DFT results

DFT (LDA) predicts that Ta3CrAl2C2 in No. 156 ((0001) plane strained biaxially by +3%) has a cell volume per atom of 14 Å³ per atom. DFT (r2SCAN) gives Sc5Ag4Sn in No. 123 a cell volume per atom of 20 Å³ per atom. DFT-PBEsol gives AgIn8Bi2 in C2/m (-1.2% biaxial strain in the (100) plane) a cell volume per atom of 26 Å³ per atom. hybrid DFT (HSE06) gives YGaSnSi in No. 123 ((110) plane strained biaxially by +1%) a cell volume per atom of 21 Å³ per atom. DFT-PBEsol gives Mn3NbZn8 in No. 156 (at a pressure of 10 GPa) a cell volume per atom of 13 Å³ per atom. DFT-PBEsol predicts that Sc4Bi3Te in No. 65 has a cell volume per atom of 26 Å³ per atom. DFT-PBEsol gives YInCu2Te4 in No. 10 a cell volume per atom of 27 Å³ per atom. LAK gives cubic tantalum(III) nitride (at a pressure of 5 GPa) a cell volume per atom of 11 Å³ per atom. When TaN (P6/mmm) at ambient pressure is measured, the volume is 11.28 Å³/atom (diffraction). DFT (r2SCAN) predicts that Ag5Cu3 in No. 38 has a cell volume per atom of 15 Å³ per atom. DFT-PBEsol predicts that Li3GaN2 in Ia-3 has a cell volume per atom of 9 Å³ per atom. As measured, it has a volume of 9.20 Å³/atom (diffraction). DFT-PBEsol predicts that Pd8CuNiIn6 in I4/mmm has a cell volume per atom of 16 Å³ per atom. DFT (r2SCAN) predicts that Ta2Mn3Al in No. 123 has a cell volume per atom of 15 Å³ per atom. DFT-PBEsol gives Ga3Al5N8 in No. 1 (P1 atomic arrangement with 58% mixed pairs) a cell volume per atom of 11 Å³ per atom. DFT-PBEsol predicts that Fe3Sn2 in No. 166 has a cell volume per atom of 15 Å³ per atom. DFT-PBEsol predicts that Cs2Rh2NiS4 in No. 67 ((001) plane strained biaxially by -1.6%) has a cell volume per atom of 24 Å³ per atom. rVV10 predicts that SnPbCd2Br4I4 in No. 2 ((100) plane strained biaxially by +1.5%) has a cell volume per atom of 37 Å³ per atom. SevenNet-l3i5 (machine-learned potential) gives InAl2GaSb3As in No. 6 ((001) plane strained biaxially by +1%) a cell volume per atom of 30 Å³ per atom. DFT-PBEsol predicts that InAl3As2P2 in P3m1 (-0.5% uniaxial strain along [11-20]) has a cell volume per atom of 23 Å³ per atom. PET-OMat-S (machine-learned potential) predicts that PbGe3 in No. 115 has a cell volume per atom of 29 Å³ per atom. hybrid DFT (HSE06) predicts that HfTi2PdNi3P4 in Pm has a cell volume per atom of 14 Å³ per atom. DFT (LDA) predicts that cesium hexafluorostannate(IV) in No. 225 has a cell volume per atom of 18 Å³ per atom. HSE06+D3 gives bcc sulfur(VI) fluoride (remark: doubtful: two programs disagree under rev-vdW-DF2) a cell volume per atom of 14 Å³ per atom. When SF6 (C2/m) is measured, the volume is 12.64 Å³/atom (diffraction). PET-MAD-S 1.6 (machine-learned potential) gives Y2ScInN4 in No. 119 a cell volume per atom of 13 Å³ per atom. DFT (r2SCAN) gives Ti6C5S in No. 12 (at a pressure of 6 GPa) a cell volume per atom of 11 Å³ per atom. MACE-MPA-0 (machine-learned potential) predicts that TiGeO4 in No. 12 (C2/m atomic arrangement with 75% mixed pairs) has a cell volume per atom of 11 Å³ per atom. DFT-PBEsol predicts that Sr2LuFeO6 in No. 225 ((001) plane strained biaxially by -1%) (remark: not the ground state) has a cell volume per atom of 12 Å³ per atom. DFT-PBEsol gives Li2CaPbCl6 in R3 a cell volume per atom of 23 Å³ per atom. DFT-PBEsol predicts that IrAu7 in No. 225 has a cell volume per atom of 17 Å³ per atom. DFT (r2SCAN) gives Ti3Co2Si3 in No. 63 (+1.2% uniaxial deformation along [010]) a cell volume per atom of 13 Å³ per atom. DFT (r2SCAN) gives Ni5Au3In4 in No. 156 a cell volume per atom of 16 Å³ per atom. hybrid DFT (HSE06) predicts that Cu2NiSn in P4/mmm has a cell volume per atom of 14 Å³ per atom. As measured, Cu2NiSn (Fm-3m) has a volume of 13.26 Å³/atom (diffraction). DFT (r2SCAN) gives Cs3SO4F in No. 140 a cell volume per atom of 21 Å³ per atom.